ZnSnP2 (P31m), S on P's site by derived from HSE06, and from a hydrogen-like model (on r2SCAN+rVV10's band mass), and from the study of a defect (r2SCAN+rVV10, against HSE06's band edges) → E_f(ionized donor, E_F = E_CBM) 0.33 eV
Cs2Cu2SnSe2S2 (Ima2) by r2SCAN+rVV10 → mass density 5.06 g/cm3, decomposition energy ΔE_d (compound minus competing phases) 21 meV/atom, atomisation energy per atom 3.58 eV atom⁻¹
(10-10) hexagonal SmPd2Pb surface (P63/mmc, #194) by r²SCAN → surface energy σ 1.14 J/m2
triclinic Al2Nb3SeI13 (P1, #1) by r2SCAN+rVV10 → bulk modulus 16 GPa
hexagonal ZrVZn4 (P63mc, #186) by r²SCAN → magnetic moment 0.46 μ_B/atom
orthorhombic In3SbSe3 (Pnma, #62) by r2SCAN+rVV10 → magnetic moment 0.00 μ_B/atom
rhombohedral TlFe(CO3)(SeO3) (R3, #146) by r2SCAN+U+rVV10 → mass density 5.40 g/cm3, decomposition energy ΔE_d (compound minus competing phases) 22 meV/atom
tetragonal LiCd2AlTe4 (I-42m, #121) by HSE → computed energy band gap 2.40 eV
monoclinic BaAg2SiSe2S2 (C2, #5) by r²SCAN → volume 24.9 Å3/atom
monoclinic Hf2NbC2 (C2/c, #15), interstitial H atom by r²SCAN → interstitial hydrogen binding energy 0.66 eV, partial atomic volume of a single added H atom -0.2 Å3, change in total magnetic moment of the cell on adding one H atom 0.00 Bohr magnetons
(10-1) monoclinic Ca7AgZn8O16 surface (Pm, #6) by r²SCAN (remark: may be polar) → surface energy σ 1.01 J/m2
(100) C15 HfCo2 surface by r²SCAN → WF 3.82 eV
trigonal MnFe2Co3 (P-3m1, #164) by r²SCAN → volume 11.5 Å3/atom
Ca3Cr2O8 (R-3c) by HSE → computed energy band gap 2.19 eV
Rb6Ta5V5O28 (Cm) by r²SCAN → volume 14.1 Å3/atom
orthorhombic Ni23Pt19 (Cmmm, #65) by r²SCAN (remark: the magnetic order is undecided) → magnetic moment 0.63 μ_B/atom
monoclinic CuGeSiP3 (Cc, #9) by r²SCAN → bulk modulus 97 GPa
(010) orthorhombic Zn2GaO2N surface (Cmc21, #36) by r²SCAN (remark: on (010), with the saddle 1.08 eV below the gas) → ΔE‡_diss from H2O(g) (r²SCAN) 0.00 eV
tetragonal Ga2Te3 (gallium sesquitelluride) (P42/mnm, #136) by r2SCAN+rVV10 → bulk modulus 27 GPa
orthorhombic YF3 (Pnma) by r²SCAN → computed E_g^dir 8.67 eV
orthorhombic TaW4C5 (Amm2, #38) by r²SCAN → computed energy band gap 0.00 eV
Rb3AsSe3 (P213) by r2SCAN+rVV10 → bulk modulus 15 GPa
orthorhombic In4Sb2Te3 (Imm2, #44) by r2SCAN+rVV10 → bulk modulus 29 GPa
trigonal IrSn4 (P3121, #152), no spin by r²SCAN → computed energy band gap 0.00 eV [expt.: IrSn4 (I41/acd): band gap 0 eV (a metal, no gap)]